Compound  Space group  System  Theory  Remark  Result  experiment
In2Ga2SeS3  Fmm2  -  LDA  doubtful: it includes the strain energy of another functional's geometry  energy of mixing from InGaSe2 and InGaS2 in the I4/mcm structure 3.041 meV/atom  -
NbTa2  I4/mmm, No. 139  (100) surface, 6.6 Å film  GGA-PBEsol  -  surface energy 2.94 J/m2  -
SnGe5Si8  Cm, No. 8  V_Ge^0 (next to 1 Ge, 1 Si and 2 Sn), 42-atom cell  r²SCAN  doubtful: the moment doesn't fit the electron count, so bands are partly filled on this k-mesh  net spin moment of the cell 0.667 μB; largest spin moment on one atom 0.257 μB  -
YV4Fe8  I4/mmm  neutral Y-on-Fe antisite (site 1 of 2), 26-atom cell  GGA-PBEsol  -  density of states within about 0.4 eV of the Fermi level 1.272 states/eV per atom; spin polarisation near the Fermi level -4.53 %; net spin moment of the cell 9.415 μB; largest spin moment on one atom 0.998 μB  -
PtSc6S2  P-62m, No. 189  -  SevenNet-0 (machine-learned potential)  -  energy of formation -1.11 eV/atom  -
ordered Cd0.5Hg0.5Te  P3m1, No. 156  S_Te (site 4 of 6), 1 in 24  HSE  -  calculated widest gap near the Fermi level 0.513 eV; calculated gap between filled and empty levels 0.513 eV  -
RhIr4  R-3m, No. 166  (10-11) surface, 7.0 Å film  GGA-PBEsol  -  work function 5.30 eV  -
Mg2Pb2SnS5  R3m  (11-20) surface, 3.9 Å film  vdW-DF2  -  calculated band gap 2.34 eV  -
Sn2Cd2PSb3  C2, No. 5  -  rev-vdW-DF2  doubtful: it includes the strain energy of another functional's geometry  energy of formation 0.00 eV/atom  -
Al4Ni2Co  R-3m, No. 166  (0001) surface, 19.4 Å film  r²SCAN  -  work function 4.30 eV  -
hexagonal perovskite Ta4Ba5O15  -  Sn_Ta (3-fold site), 1 in 4  r²SCAN-L  doubtful: it includes the strain energy of another functional's geometry  substitution energy 7.14 eV  -
HgO  P3221  Ta substituting for Hg, 8.33% Ta  r²SCAN+rVV10  -  calculated widest gap near the Fermi level 0.982 eV; calculated gap between filled and empty levels 0.000 eV  undoped HgO (Pnma): band gap = 2.19 eV (powder, photoconductivity)